TiWSi₄ in Amm2, -2% uniaxial strain along [100]; PBEsol; average volume per atom: 13.7 Å^3/atom
PZT 50/50 in P4/mmm; AM05 (remark: without LO-TO splitting); highest optical phonon frequency at Γ: 735 cm^-1
MnFe₂Ni₃ in P2/m, -2.25% biaxial strain in the (001) plane; r2SCAN; magnetization M: 1.78 Bohr magnetons per atom
GaAlSb₂ in P3m1, +0.75% uniaxial strain along [11-20]; PBEsol; avg. transverse strain ε_T: -0.176 %
Ba₂Sn in Pnma; PET-OMAD-S (machine-learned potential); average volume per atom: 41.8 Å^3/atom
Sn₃C₂Ge in P3m1; PET-OMat-S (machine-learned potential) (remark: doubtful: it includes the strain energy of another functional's geometry); formation enthalpy: 0.72 eV atom⁻¹
w-boron nitride in P6₃mc, +1.5% biaxial strain in the (0001) plane, other dimensions held; PBE; E_strained − E_unstrained: 8.467 meV per atom; direction-averaged in-plane stress σ_ip (positive for tension): 14.61 GPa
magnesium metasilicate in R32; PBE; average volume per atom: 8.9 Å^3/atom; vs observed: MgSiO3 (Pbca): volume = 10.41 Å³/atom (diffraction)